First-principles data

With r2SCAN+rVV10, we obtain for Mg(O2)2 [Pna21] a volume of 12.6 Å³/atom. With r2SCAN+D4, we obtain for TaHfTeI₇ [P1̄, no. 2] a volume of 39.2 Å³/atom. With DFT (r2SCAN), we obtain for zinc [R3̄m, no. 166] a volume of 15.0 Å³/atom. Experiment gives Zn (P63/mmc) a volume of 15.21 Å³/atom (diffraction). Calculations on TiCoNa₂O₄ [P2/c, no. 13] with DFT (r2SCAN) yield a volume of 10.5 Å³/atom. With DFT (r2SCAN), we obtain for CuSrSeF [P4/nmm, no. 129] a volume of 18.1 Å³/atom. Measurements on it find a volume of 18.25 Å³/atom (diffraction). With DFT (r2SCAN), we obtain for Tl₂Pd₆B [P4/mmm, no. 123] a volume of 15.8 Å³/atom. Calculations on Bi₂ErO₄Cl [P4/mmm, no. 123] with DFT-PBE yield a volume of 17.1 Å³/atom. When it is measured, the volume is 16.37 Å³/atom (diffraction). Calculations on MnCdO₂ [R3̄m, no. 166] with r2SCAN+U yield a volume of 12.0 Å³/atom. Calculations on BaB₂O₃F₂ [C2, no. 5] with hybrid DFT (HSE06) yield a volume of 11.2 Å³/atom. Calculations on Pt₃NiSi₂ [P6̄2m, no. 189] with DFT (r2SCAN) yield a volume of 13.6 Å³/atom. Calculations on potassium pyrocarbonate [P2₁, no. 4] with DFT (r2SCAN) yield a volume of 14.4 Å³/atom. With r2SCAN+U, we obtain for MnCa₄O₅ [Pmmn, no. 59] a volume of 13.2 Å³/atom.